DFT results

Within optB86b-vdW, α-magnesium bismuthide (space group P-3m1) is found to have an isotropic shear modulus of 16.1 GPa, an effective isotropic Young modulus Y of 42.4 GPa, an orientation-averaged Poisson's ratio of 0.316, a C11 of 63.5 GPa, a C12 of 33.5 GPa and a C13 of 20.4 GPa. In experiments on Mg3Bi2 (P-3m1), the shear modulus is 13.4 GPa (resonant ultrasound spectroscopy) and the Young's modulus is 36 GPa (by resonant ultrasound spectroscopy). Within BEEF-vdW, BaTiSi3O9 (space group P-6c2) is found to have an isotropic shear modulus of 56.9 GPa, an effective isotropic Young modulus Y of 145 GPa, an orientation-averaged Poisson's ratio of 0.274, a C11 of 177 GPa, a C12 of 59.1 GPa and a C13 of 72.3 GPa. Within DFT-HSE06, rhombohedral perovskite praseodymium aluminate is found to have an isotropic shear modulus of 125 GPa, an effective isotropic Young modulus Y of 311 GPa, an orientation-averaged Poisson's ratio of 0.246, a C11 of 371 GPa, a C12 of 136 GPa and a C13 of 98.4 GPa. Within r²SCAN+rVV10, orthorhombic gadolinium aluminate is found to have an isotropic shear modulus of 125 GPa, an effective isotropic Young modulus Y of 313 GPa, an orientation-averaged Poisson's ratio of 0.249, a C11 of 313 GPa, a C12 of 125 GPa and a C13 of 126 GPa. Measurements on it find a shear modulus of 120 GPa (perovskite, isotropic aggregate value).